## CaMg7 (P-6m2)
MEAM (force field) results
volume: 24.9 A^3/atom

## Zr2RuN3 (P-3m1)
HSE06 results
calculated E_gap: 0.00 eV

## Ca4Fe (Pm-3m), on the lattice of Ca4Pt
LDA results
electronic density of states near the Fermi level (within about 0.2 eV): 1.204 states/eV per atom
spin polarisation in the vicinity of the Fermi level: -40.92 %
maximum local spin moment: 2.175 μB

## YCN2F (Cmcm)
HSE06 results
calculated minimum direct band gap: 4.081 eV

## YMo2B6 (P6/mmm), on the lattice of YNb2B6
HSE06 results
calculated E_gap: 0.00 eV

## ordered Mg0.5Zn0.5O (R3m), +2% biaxial strain in the (0001) plane, other dimensions held
PBEsol results
mean nearest-neighbor separation: 1.993 Å
shortest Mg–neighbor distance in the first coordination shell: 1.996 Å
longest Mg bond length in the first coordination shell: 1.999 Å

## ordered PbHf0.5Ti0.5O3 (Imm2), at 8 GPa
PBEsol results
volume: 13.2 A^3/atom

## PtNi4Al5 (P4/mmm)
PET-OMat-S (machine-learned potential) results
lowest Γ-point phonon frequency excluding acoustic modes (imaginary reported as negative): 62.15 cm^-1

## Sc2Te (I4/mmm)
PBEsol results
elastic stiffness coefficient c33: 143.3 GPa
elastic stiffness coefficient c44: 33.80 GPa
Poisson's ratio from the Hill-averaged bulk and shear moduli: 0.297
longitudinal acoustic velocity (polycrystalline average): 4.813 km s⁻¹
isotropic aggregate V_S: 2.588 km s⁻¹
elastic Debye temperature θ_D: 307.6 K

## ScCuSn (P6_3mc)
PBEsol results
remark: without LO-TO splitting
ω_max(Γ): 253 cm^-1

## KRbPdH2 (Cmcm)
LDA results
remark: doubtful: it includes the strain energy of another functional's geometry
ΔE_mix vs. I4/mmm Rb2PdH2 and I4/mmm K2PdH2: 4.684 meV atom⁻¹

## Y2ZnPd3 (R-3m)
r2SCAN results
elastic stiffness coefficient c33: 206.7 GPa
elastic stiffness coefficient c44: 26.23 GPa
Poisson's ratio from the Hill-averaged bulk and shear moduli: 0.336
longitudinal acoustic velocity (polycrystalline average): 4.528 km s⁻¹
isotropic aggregate V_S: 2.248 km s⁻¹
elastic Debye temperature θ_D: 283.7 K

## Ag2HgSnS4 (I-42m)
MACE-MPA-0 (machine-learned potential) results
G_Hill: 13.45 GPa
VRH-averaged elastic modulus E: 36.87 GPa
elastic stiffness coefficient c11: 55.34 GPa
elastic stiffness coefficient c12: 44.48 GPa
elastic stiffness coefficient c13: 42.84 GPa
elastic stiffness coefficient c33: 57.18 GPa

## 2H-copper aluminum dioxide, -0.8% biaxial strain in the (10-10) plane
HSEsol results
remark: without LO-TO splitting
ω_max(Γ): 898 cm^-1
expt.: unstrained CuAlO2 (rhombohedral delafossite, R-3m): highest zone-centre phonon = 767.2 cm⁻¹ (Raman spectroscopy)

## NbW2S4Te2 (Cm)
r²SCAN+D3(BJ) results
shortest Te–neighbor distance in the first coordination shell: 2.705 Å
longest Te bond length in the first coordination shell: 2.726 Å

## Ca2HgP2 (I4/mmm)
PBEsol+D3 results
E_form: -0.81 eV per atom

## AlB3P2As2 (P3m1)
HSE06 results
elastic stiffness coefficient c44: 73.46 GPa
Poisson's ratio from the Hill-averaged bulk and shear moduli: 0.201
Vickers hardness predicted by an empirical model: 14.06 GPa
longitudinal acoustic velocity (polycrystalline average): 8.017 km s⁻¹
isotropic aggregate V_S: 4.905 km s⁻¹
elastic Debye temperature θ_D: 660.6 K

## L10 VPt, -1% biaxial strain in the (001) plane
HSE12s+SOC results
volume: 13.6 A^3/atom
expt.: unstrained VPt (P4/mmm): volume = 14.08 Å³/atom (diffraction)

## RbCuTe (P-6m2), on the lattice of KCuTe
GW (G0W0 from PBEsol) results
calculated minimum direct band gap: 1.633 eV

## Y5N4 (R-3m)
r²SCAN+D3(BJ) results
lowest Γ-point phonon frequency excluding acoustic modes (imaginary reported as negative): 65.11 cm^-1

## ordered HfTa0.5Nb0.5C2 (I4/mmm)
PET-OMat-S (machine-learned potential) results
volume: 11.9 A^3/atom

## Pb2Fe2OS2F2 (I4/mmm), at 2 GPa
PBEsol results
calculated E_gap: 0.00 eV

## Ru2C (Pnnm)
r2SCAN results
electronic density of states near the Fermi level (within about 0.4 eV): 0.919 states/eV per atom

## Nb3Te2 (I4/mmm)
rev-vdW-DF2 results
lowest Γ-point phonon frequency excluding acoustic modes (imaginary reported as negative): 50.81 cm^-1